First-principles data

We ran GGA-PBEsol on MnZn12 [Im-3] (on the lattice of MnAl12) and found that its softest optical mode frequency at q = 0 (negative if unstable) is 51.81 1/cm. When NiPt5Fe2 [I4/mmm] is calculated with GGA-PBEsol, the formation energy per atom is -0.17 eV/atom. When ZrCuAg [P4/nmm] is calculated with HSE, the compression modulus is 106 GPa. We ran B1WC on BiSb3Se6 [Cm] and found that its calculated electronic band gap is 0.49 eV. We ran MACE-MPA-0 (machine-learned potential) on Pt2Au3 intermetallic [R-3m] and found that its softest optical mode frequency at q = 0 (negative if unstable) is 29.51 1/cm. We ran MACE-MPA-0+D3(BJ) (machine-learned potential) on potassium calcium bismuth arsenide (K2Ca2BiAs) [P4mm] and found that its atomic volume is 34.7 Å3/atom. We ran PET-OMat-S (machine-learned potential) on zinc-blende GaSb [F-43m] (-2% biaxial strain in the (001) plane) and found that its strain energy is 6.220 meV atom⁻¹ and its average in-plane normal stress (+ tensile, − compressive) is -1.642 GPa. When MgV2Rh3 intermetallic [P4/mmm] is calculated with PET-OMat-S (machine-learned potential), the softest optical mode frequency at q = 0 (negative if unstable) is 83.91 1/cm. We ran HISS on iron gallium telluride (FeGa2Te4) [P-42m] (uniaxially strained by -1.2% along [001]) (remark: not the ground state) and found that its calculated electronic band gap is 1.27 eV. When indium aluminum phosphide (In3AlP4) [P-4m2] is calculated with PET-OMat-S (machine-learned potential), the atomic volume is 24.9 Å3/atom. We ran DFT-LDA on blue gold (AuIn2) ((110) plane strained biaxially by +1%) and found that its softest optical mode frequency at q = 0 (negative if unstable) is 120.3 1/cm. We ran r²SCAN on V3Cr intermetallic [Immm] (remark: without LO-TO splitting) and found that its top zone-centre optical mode is 300 1/cm. When molybdenum tin germanide (Mo2Sn3Ge) [Fmm2] is calculated with HSE (remark: without LO-TO splitting), the top zone-centre optical mode is 247 1/cm. When Au (uniaxially strained by -1.5% along [001]) is calculated with EAM (force field), the strain energy is 0.447 meV atom⁻¹ and the uniaxial tensile stress (negative in compression) is -0.493 GPa. When PbCd4SeTe4 [R3m] is calculated with r²SCAN, the formation energy per atom is -0.52 eV/atom. When nickel aluminum germanide (NiAl4Ge) [P4/mmm] is calculated with PET-OMat-S (machine-learned potential), the atomic volume is 17.0 Å3/atom. We ran r²SCAN0 on cadmium zinc oxide (Cd2Zn3O5) [Cm] and found that its calculated electronic band gap is 2.59 eV. Experimentally, Cd0.4Zn0.6O (alloy, wurtzite, P63mc) has an optical gap of 2.95 eV (direct, electrodeposited polycrystalline film, optical transmission). We ran rev-vdW-DF2 on 1T-SnSe2 [P-3m1] (+1.5% biaxial strain in the (0001) plane) and found that its calculated electronic band gap is 0.17 eV. Experiment gives unstrained SnSe2 (P-3m1) a band gap of 1.31 eV (indirect absorption edge at 5-300 K). When K2PbGeBr6 [R3] is calculated with GGA-PBEsol, the compression modulus is 22 GPa. We ran HSE on As6Ga4In3Sb [Cm] and found that its atomic volume is 26.0 Å3/atom. When Ta2ZrWC2 [P3m1] is calculated with GGA-PBEsol, the resistivity–mean free path product in the basal plane is 37.58 10⁻¹⁶ Ω m², the ρλ figure of merit for c-axis transport is 66.00 10⁻¹⁶ Ω m², the ν_VRH is 0.278, the longitudinal sound velocity vl (polycrystalline) is 5.647 km s⁻¹, the polycrystalline transverse sound velocity is 3.134 km s⁻¹ and the ΘD (elastic) is 432.3 K. We ran r²SCAN+D3(BJ) on AlBr5H2 [P1] and found that its softest optical mode frequency at q = 0 (negative if unstable) is 31.40 1/cm. We ran r²SCAN on barium strontium cadmium fluoride (BaSrCdF6) [Imm2] and found that its atomic volume is 16.2 Å3/atom. We ran PET-OMAD-S (machine-learned potential) on vanadium hydride (V2H) [C222] and found that its compression modulus is 185 GPa. When VH0.5 (alloy) is measured, the bulk modulus is 193.5 GPa (298 K, DAC XRD compression). When KLaRbTe4Y [P2/m] is calculated with r²SCAN, the harmonic mean of the directional hole effective masses is 0.448 m_e, the highest Gamma-point phonon wavenumber of the calculated cell is 163.4 1/cm and the E_mix (ref. Rb2LaYTe4 and K2LaYTe4, both P2/m) is 7.156 meV atom⁻¹. We ran GGA-PBEsol on lutetium titanium niobium germanide (Lu2TiNbGe2) [P-4m2] and found that its formation energy per atom is -0.71 eV/atom. We ran HSE06+D3(BJ) on F6NO2P [C2/m] and found that its calculated electronic band gap is 5.96 eV. We ran rVV10 on vanadium selenide (V3Se2) [I4/mmm] and found that its formation energy per atom is -0.46 eV/atom. When CdAgCl3 [P-31m] is calculated with GW (G0W0 from r²SCAN), the calculated minimum direct energy gap is 4.249 eV. We ran r²SCAN on molybdenum gold carbide (Mo2AuC) [R-3m] and found that its D_calc is 11.92 g/cc, its average nearest-neighbor distance is 2.295 Å, its a-axis length is 3.094 Å, its cell length c is 20.22 Å and its ⟨dNN⟩ (Mo site, 3-fold coordination) is 2.097 Å. When BiTaO4 [I41/a] is calculated with HSE, the atomic volume is 13.4 Å3/atom. Experiment gives BiTaO4 (Pnna) a volume of 13.72 Å³/atom (diffraction). When indium gallium aluminum oxide (InGaAl2O6) [R-3] (uniaxially strained by -1% along [0001]) is calculated with HISS, the calculated minimum direct energy gap is 6.386 eV.